Within GGA-PBEsol, Co2FeGa [P4/mmm] is found to have a volume of 11 Å3/atom. As measured, Co2FeGa (Fm-3m) has a volume of 11.80 Å³/atom (diffraction).
Within BEEF-vdW, SrHfIrAl [F-43m] is found to have a volume of 20 Å3/atom.
TiWP2 [P-3m1] was studied in optB88-vdW, where its volume equals 15 Å3/atom.
ordered Mg0.5Zn0.5O [R-3m] was studied in r²SCAN, where its volume equals 10 Å3/atom.
LaCo2SiGe [I4mm] was studied in HSE, where its volume equals 16 Å3/atom.
ZrN [P-62m] was studied in OFR2, where its volume equals 13 Å3/atom. In the lab, ZrN (Fm-3m) shows a volume of 11.99 Å³/atom (diffraction).
Within MACE-MPA-0 (machine-learned potential), InGaY4Sb6 [Cm] is found to have a volume of 36 Å3/atom.
Within LDA, Li2CdGeSe2Te2 [C2] is found to have a volume of 26 Å3/atom.